Task: estimate the DFT-HSE06 result for thortveitite-type In$_{2}$Si$_{2}$O$_{7}$ (+2% axial strain in the [001] direction) (remark: without LO-TO splitting).
Answer: highest zone-center phonon frequency 1148 cm-1
In experiments on unstrained In2Si2O7 (C2/m), the highest zone-centre phonon is 1175 cm⁻¹ (infrared spectroscopy).